compound  symmetry  system  method  remark  result  lab value
rhombohedral Li2CaMgI6  R3  -  DFT-PBEsol  -  directional harmonic mean hole mass ⟨1/m_h*⟩⁻¹ 0.697 m0  -
C22H18N2O2S4  P21/c  -  r2SCAN+D3(BJ)  -  length of lattice vector a 18.38 Å; lattice parameter b 6.254 Å; unit cell dimension c 9.068 Å; mass density 1.500 g/cm^3; average nearest-neighbor distance 1.194 Å; lattice parameter β (conventional cell) 91.64 degrees  a = 4.943, b = 20.047, c = 10.783 Å (single crystal, 120 K, single-crystal X-ray diffraction, on the paper's own axes)
C12H12S4  P21/c  at 4 GPa  DD-RSH-CAM  -  calculated band-gap energy 2.63 eV  -
Fe3Al2Sn  P-3m1  -  DFT (LDA)  -  elastic constant C13 114.3 GPa; elastic constant C33 370.4 GPa; elastic constant C44 100.5 GPa; maximum local spin moment 0.395 μ_B; E_MCA (positive: easy axis, negative: easy plane) 0.001 meV/atom; magneto-crystalline anisotropy energy (MAE) per volume (positive values favour an easy axis) 0.010 MJ/m³  -
trigonal In4NPBi2  P3m1  at 2 GPa  DFT-PBEsol  -  volume 24.3 Å³/atom  -
monoclinic TlCuSnTe3  P21/m  -  PET-OMAD-S (machine-learned potential)  without LO-TO splitting  highest optical phonon frequency at Γ 187 cm-1  -
AgGaO2  Pna21  +1.8% shear strain between [001] and [010]  DFT-HSE06  -  strong optical absorption onset E_onset at 10 μm⁻¹ 4.373 eV; optical reflectance for 589 nm light 12.05 %; index of refraction at 589 nm 2.058; extinction coefficient at 589 nm 0.090; index of refraction at 193 nm 1.972; extinction coefficient at 193 nm 0.445  -
tetragonal FeCo2InN  P4/mmm  -  DFT-PBEsol  -  S-wave velocity of the polycrystalline material 3.227 km/s; Debye temperature from elastic constants 482.5 K  -